Computed values

[DFT-PBEsol] NiFe2 (space group I4/mmm), under an applied pressure of 4.5 GPa: theoretical energy gap = 0.00 eV
[DFT-PBEsol] SnGeSi2O8 (space group Immm), under +4.5% shear between [001] and [100]: theoretical energy gap = 2.43 eV
[HSE06@PBE] monoclinic NbAlO4 (space group C2/m), under +3.6% shear between [001] and [010]: theoretical energy gap = 5.66 eV
[PW91] MoW (space group R-3m): theoretical energy gap = 0.00 eV
[rVV10] CoRh (space group P-6m2), ε_biax = +1.5% in the (11-20) plane: theoretical energy gap = 0.00 eV
[DFT-HSE06] 1T-SnSe2 (space group P-3m1): theoretical energy gap = 0.87 eV; vs experimental value: band gap = 0.97 eV (CdI2 type, single crystal, 300 K, indirect, forbidden transitions, optical absorption edge)
[PBEsol0] zincblende ZnS (space group F-43m), ε_biax = +2.4% in the (001) plane: theoretical energy gap = 3.55 eV; vs experimental value: unstrained ZnS (sphalerite, F-43m): band gap = 3.6 eV
[DFT-HSE06] Si4C3Ge (space group P63mc), -4.5% uniaxial deformation along [0001], cell otherwise fixed: theoretical energy gap = 0.34 eV
[DFT-PBE] Y2AgGe2 (space group P4/mbm), ε_biax = +1% in the (100) plane: theoretical energy gap = 0.00 eV
[DFT-PBE] Ta (space group Im-3m), at 4 GPa: theoretical energy gap = 0.00 eV; vs experimental value: Ta (Im-3m) at ambient pressure: band gap = 0 eV (a metal, no gap)
[B3LYP] Hg6SSe2Te3 (space group P3m1) (remark: doubtful: the k-mesh, or the interpolation on it, may be too coarse): theoretical energy gap = 0.43 eV
[PBE+D3(BJ)] Te4Se5 (space group P1), +1.5% biaxial strain in (100), no Poisson relaxation: theoretical energy gap = 0.00 eV
[DFT-r2SCAN] ScYGa2O6 (space group R32), at 4.5 GPa: theoretical energy gap = 4.49 eV
[DFT-PBEsol] LiBSe2 (space group Cm), under an applied pressure of 10 GPa: theoretical energy gap = 0.00 eV
[DFT-PBE] SnSi2C3 (space group P3m1): theoretical energy gap = 0.54 eV
[DFT (LDA)] SnPbO2 (space group Cmc21), +4.5% biaxial strain in the (001) plane: theoretical energy gap = 1.41 eV
[HSE06+D3(BJ)] Al2Ga3InN6 (space group P3m1): theoretical energy gap = 2.02 eV
[DFT-PBE] SiGe (space group Cm), ε_biax = -1.6% in the (001) plane: theoretical energy gap = 0.42 eV; vs experimental value: Si0.5Ge0.5 (alloy, amorphous): optical gap = 1.43 eV (film, hydrogenated a-Si,Ge:H, about 50 at.% Ge, magnetron sputtered, Tauc plot)
[PW91] Rh2O3 (space group R-3c), +3% biaxial strain in the (0001) plane: theoretical energy gap = 0.28 eV; vs experimental value: unstrained Rh2O3 (Rh2O3-I, corundum, R-3c): optical gap = 1.22 eV (indirect, weak transition near 830 nm, reflectance)
[DFT-PBEsol] O'3-NiNaO2 (space group C2/m), ε_biax = -3.6% in the (001) plane: theoretical energy gap = 0.00 eV
[GW (G₀W₀@PBE)] Janus SnSSe, ε_biax = +0.8% in the (0001) plane: theoretical energy gap = 1.20 eV; vs experimental value: SnSSe (alloy, P-3m1): band gap = 1.59 eV (nanostructure, diffuse reflectance)
[GW (G₀W₀@PBE)] Ga2InP3 (space group P3m1), -2.25% biaxial strain in the (0001) plane: theoretical energy gap = 1.67 eV
[DFT-r2SCAN] ZrHf3O8 (space group Amm2): theoretical energy gap = 4.98 eV
[GW (G₀W₀@PBEsol)] ScGe2SbSe5 (space group P3m1): theoretical energy gap = 0.88 eV